Q: What does GW (G0W0 from PBE) give for zinc-blende ZnSe [F$\bar{4}$3m] (at p = 0.5 GPa)?
A: The calculated smallest direct gap is 2.423 eV.
In experiments on ZnSe (F-43m) at ambient pressure, the band gap is 2.58 eV (298 K).

Q: What does DFT (LDA) give for HfTaC$_{2}$ [R$\bar{3}$m]?
A: The average volume per atom is 11.3 Å^3/atom.

Q: What does MACE-MPA-0 (machine-learned potential) give for BaSi$_{4}$ [I4/mmm]?
A: The ΔH$_{f}$ is -0.11 eV atom⁻¹.

Task: estimate the SevenNet-l3i5 (machine-learned potential) result for NiAs-type CuSn (remark: without LO-TO splitting).
Answer: highest phonon wavenumber at q = 0 (without LO–TO splitting) 199 cm-1

Q: What does DFT-PBEsol give for AlB2-type HfB2 [P6/mmm] (-1.6% uniaxial strain along [0001])?
A: The mean ε$_{trans}$ is 0.320 %.

Q: What does DFT-PBEsol give for RuSe2 [Pa-3]?
A: The K$_{0}$ is 161 GPa.

Task: estimate the PET-MAD-S 1.6 (machine-learned potential) result for CsCl-type AgMg.
Answer: average volume per atom 18.0 Å^3/atom
Measurements on AgMg (Pm-3m) find a volume of 18.00 Å³/atom (diffraction).

Task: estimate the DFT-r2SCAN result for WSi$_{2}$C$_{3}$ [P3m1].
Answer: average volume per atom 11.2 Å^3/atom

Q: What does DFT-PBEsol give for PtZrGe [F$\bar{4}$3m] (-1% uniaxial deformation along [110])?
A: The aggregate compressional wave velocity V$_{P}$ is 4.893 km s⁻¹, the polycrystalline transverse sound velocity is 2.506 km s⁻¹ and the Debye characteristic temperature from elastic data is 312.4 K.

Q: What does DFT-PBEsol give for zinc-blende cadmium(II) sulfide (-3.6% (001) biaxial strain, out-of-plane dimension fixed)?
A: The calculated bandgap energy is 1.07 eV.
Experiment gives unstrained CdS (cubic, F-43m) a band gap of 2.5 eV (298 K).

Q: What does DFT-PBE give for PtIrMoW [Pmm2]?
A: The electronic density of states near the Fermi level (within about 0.2 eV) is 0.538 states/eV per atom and the Fermi-surface average of v$_{F}$ is 5.043 10⁵ m/s.

Q: What does PBE+D3 give for berndtite (tin(IV) sulfide) [P$\bar{3}$m1] (biaxial ε$_{∥}$ = -3%, (0001) plane)?
A: The directionally averaged hole effective mass (harmonic mean) is 0.508 m0.

Task: estimate the HSE06@PBE result for Mg$_{2}$BaSb$_{2}$ [P$\bar{3}$m1] (at p = 1.5 GPa).
Answer: calculated smallest direct gap 2.215 eV

Q: What does DFT-PBEsol give for Al$_{2}$CuIr [P4/mmm]?
A: The second-order elastic constant C$_{13}$ is 152.9 GPa, the second-order elastic constant C$_{33}$ is 219.0 GPa, the second-order elastic constant C$_{44}$ is 118.6 GPa, the ħω_p (directional average) is 5.626 eV, the free-carrier plasma energy in the ab plane is 5.080 eV and the Drude ħω_p (c-axis component) is 6.583 eV.

Q: What does DFT-PBE give for fcc copper?
A: The Debye characteristic temperature from elastic data is 359.6 K.
When Cu (Fm-3m) is measured, the Debye temperature is 315 K (fcc).

Q: What does DFT (LDA) give for Ba$_{2}$PI [R$\bar{3}$m]?
A: The K$_{0}$ is 32 GPa.

Q: What does GW (G0W0 from LDA) give for rock-salt strontium sulphide?
A: The calculated smallest direct gap is 4.550 eV.
Experimentally, it has a smallest direct gap of 4.83 eV (NaCl structure, 2 K, at X).

Task: estimate the DFT-PBE result for HfV$_{3}$CN$_{3}$ [P4mm] (at the lattice parameters of Ti$_{3}$HfCN$_{3}$).
Answer: net magnetic moment μ 0.11 Bohr magnetons per atom

Task: estimate the DFT-PBEsol result for L10 titanium aluminide (biaxial ε$_{∥}$ = -3%, (001) plane) (remark: without LO-TO splitting).
Answer: highest phonon wavenumber at q = 0 (without LO–TO splitting) 313 cm-1

Task: estimate the DFT-PBEsol result for rock-salt KBr [Fm-3m].
Answer: calculated smallest direct gap 4.364 eV
Experiment gives it a band gap of 7.5 eV.

Task: estimate the revPBE result for osmium dioxide [P4$_{2}$/mnm].
Answer: electronic density of states near the Fermi level (within about 0.2 eV) 0.462 states/eV per atom

Q: What does DFT (LDA) give for KO$_{3}$Br [R3m]?
A: The average volume per atom is 15.2 Å^3/atom.
In the lab, KO3Br (R3m) shows a volume of 16.95 Å³/atom (diffraction).

Q: What does SevenNet-l3i5 (machine-learned potential) give for GaCaC [P4/nmm]?
A: The ΔH$_{f}$ is 0.26 eV atom⁻¹.

Task: estimate the DFT-PBEsol result for NiAs-type SnPt [P6$_{3}$/mmc] (biaxial ε$_{∥}$ = -1.2%, (0001) plane).
Answer: average volume per atom 19.7 Å^3/atom
When unstrained SnPt (P63/mmc) is measured, the volume is 19.78 Å³/atom (diffraction).